Calculated properties

DFT-PBE predicts that rhombohedral HfTaCSi in R3m, #160 has a calculated E_gap of 0.00 eV.
DFT-PBEsol predicts that monoclinic digallium trisulfide has an E_f of -0.69 eV per atom. When it is measured, the formation enthalpy is -516 kJ/mol, or -1.07 eV/atom (298 K, thermochemical tables).